Simulation summary

DFT (r2SCAN) predicts that a neutral vacancy on the Si sublattice (V_Si) (site 4 of 5) in Pt7PdGe3Si5 (Pm) (32 atoms/cell) has a mean radial shift ⟨Δr⟩ of the defect's first neighbours (negative if inward) of -0.002 angstrom and a largest displacement magnitude among host-lattice atoms of 0.135 angstrom. DFT (LDA) predicts that AgCrTiS4 (I212121) (remark: doubtful: the moment doesn't fit the electron count, so bands are partly filled on this k-mesh) has a highest spin magnetic moment among all atomic sites of 3.044 μB. r²SCAN-L gives Sc4SbTeSe2 (P2/m) an E_form of -1.4 eV per atom. hybrid DFT (HSE06) gives Li2UBr6 (C2/m) a highest spin magnetic moment among all atomic sites of 2.077 μB. DFT (r2SCAN) gives a H-for-O substitution (H_O) (next to 2 As and 1 Ru) in RuAsO4 (I41md) (1-in-16 replacement) an a of 6.376 angstrom, a unit-cell parameter c of 6.020 angstrom, an average nearest-neighbor distance at the 3-coordinate dopant site of 1.993 angstrom and a relative change in volume per atom of 1.087 %. r²SCAN+D3(BJ) gives the (10-10) CaAg2Ga surface (R-3m) (7.8 Å thick) a surface energy of 1.0 J m⁻². v2-sregTM gives a 2D sheet of NbS2 (P-6m2) (4-layer slab) a N(E) within ~0.2 eV of EF of 0.923 states/eV per atom. DFT-PBEsol gives a Sb-for-Te substitution (Sb_Te) (site 2 of 3) in SnSiTe3 (P-1) (1-in-18 replacement) an a of 4.162 angstrom, a cell parameter along the b axis of 7.675 angstrom, a unit-cell parameter c of 10.38 angstrom, an average nearest-neighbor distance at the 3-coordinate dopant site of 2.907 angstrom and a relative change in volume per atom of -1.178 %. rVV10 predicts that MoReSe4 (Pmmn) has an average volume per atom of 21 Å³/atom. r²SCAN+SOC gives a neutral vacancy on the La sublattice (V_La) (site 4 of 4) in La9ScSn2 (P4/mmm) (pure-element reservoirs, 24-atom supercell) (remark: doubtful: it includes the strain energy of another functional's geometry) a defect formation enthalpy ΔHf of 1.0 eV. hybrid DFT (HSE06) gives P substituting for Sb (site 1 of 3) in Au5Sb3 (Pmm2) (1 in 12) a substitution energy E_sub of 0.0 eV. hybrid DFT (HSE06) gives Zn substituting for Mn (site 2 of 2) in Rb2Mn3O4 (P-1) (1 in 12) (remark: not the ground state) a calculated maximum gap around the Fermi energy of 1.404 eV, a calculated ε(lowest unoccupied) − ε(highest occupied) of 1.404 eV, a total spin moment per cell of 55 μB and a highest spin magnetic moment among all atomic sites of 4.260 μB. r²SCAN+rVV10 gives Ti3CN2 (Cmcm) an average volume per atom of 10 Å³/atom. rMS-RPBEl gives Sc6CuTeSe (P-6) a N(E) within ~0.4 eV of EF of 1.039 states/eV per atom. DFT (r2SCAN) predicts that the (110) Ti3Fe2Pd surface (P4/mmm) (8.1 Å thick) has a nearest-neighbor distance averaged over all atoms of 2.476 angstrom, a film thickness (nucleus to nucleus) of 6.404 angstrom and a minimum distance between any two atoms of 2.322 angstrom. DFT-PBEsol predicts that the (101) Cs2TeCl4I2 surface (I4/mmm) (18.8 Å thick) has a surface energy of 0.1 J m⁻². DFT-PBEsol predicts that the (100) Mg3Rh2Zn4 surface (C2/m) (12.5 Å thick) has a surface energy of 1.5 J m⁻². SevenNet-l3i5 (machine-learned potential) predicts that Hf2TaIr (P4/mmm) (remark: doubtful: it relaxed to a cell whose proportions differ from the given one's by over 8%) has an E_form of -0.5 eV per atom. TASK predicts that an Au-for-Ge substitution (Au_Ge) in ilmenite-type MgGeO3 (R-3) (1-in-14 replacement) has a total spin moment per cell of 1 μB and a highest spin magnetic moment among all atomic sites of 0.385 μB. PET-OMat-S (machine-learned potential) gives Be3Mn4Si3O12S (P-43n) (remark: not the ground state) an average volume per atom of 13 Å³/atom. Experiment gives it a volume of 12.14 Å³/atom (diffraction). DFT-PBEsol predicts that a Cd-for-In substitution (Cd_In) (site 5 of 7) in In7P6Sb (Cm) (1-in-21 replacement) has a substitution energy E_sub of 0.2 eV. BEEF-vdW gives a neutral vacancy on the Pt sublattice (V_Pt) (next to 4 Ag and 8 Pt) in ZrPt6Ag (P4/mmm) (32 atoms/cell) a N(E) within ~0.4 eV of EF of 0.823 states/eV per atom. DFT (r2SCAN) gives the (110) YbB6 surface (Pm-3m) (14.5 Å thick) a surface energy of 3.3 J m⁻². DFT (r2SCAN) gives the (010) surface of Mg2CdZnSe4 (Cm) (4.2 Å film) a valence band maximum below the vacuum level of 6.4 eV. DFT-PBEsol gives Sr4Zn4Bi3AsF4 (I4mm) an average volume per atom of 21 Å³/atom. SCAN+rVV10 predicts that a neutral Te-on-Zr antisite in Zr2N2Te (P-3m1) (30-atom cell) has a N(E) within ~0.4 eV of EF of 0.102 states/eV per atom. MS-B86bl predicts that a sheet of Ta4WSe10 (Cm) (1 layer) (remark: doubtful: it includes the strain energy of another functional's geometry) has an E_form of -0.7 eV per atom. M11 predicts that a S-for-Se substitution (S_Se) (5-fold site) in KZrSe2F (P21/m) (1-in-16 replacement) has a calculated maximum gap around the Fermi energy of 6.797 eV and a calculated ε(lowest unoccupied) − ε(highest occupied) of 6.797 eV. MACE-MPA-0 (machine-learned potential) predicts that a Se-for-O substitution (Se_O) (site 2 of 3) in huntite CaMg3C4O12 (1-in-24 replacement) has a substitution energy E_sub of 5.5 eV. rev-vdW-DF2 gives a Bi-for-Te substitution (Bi_Te) in 1T-TiTe2 (P-3m1) (1-in-18 replacement) a substitution energy E_sub of 1.2 eV. DFT-PBEsol predicts that the (110) Hf3RhCu2 surface (P4/mmm) (9.2 Å thick) has a N(E) within ~0.2 eV of EF of 0.905 states/eV per atom. BEEF-vdW predicts that the (111) MnIr3 surface (Pm-3m) (4.4 Å thick) (remark: doubtful: it includes the strain energy of another functional's geometry) has a surface energy of 2.2 J m⁻².